As measured, C13H16Ru (P-1) at ambient pressure has a volume of 8.54 Å³/atom (100 K, diffraction). HSE06+D3(BJ) gives C13H16Ru [P-1] (at 8 GPa) an atomic volume of 6.5 Å^3/atom. HSE06 gives Pb2HfZrO6 [Fm-3m] a calculated band-gap energy of 3.49 eV. r2SCAN+D3(BJ) gives HfSnMo2O10 [P-1] a heat of formation of -2.33 eV/atom. LDA gives CSe2 [P42/mnm] (starting from the P41212 structure) a relative energy vs. the Pbcn polymorph of 10.70 meV/atom.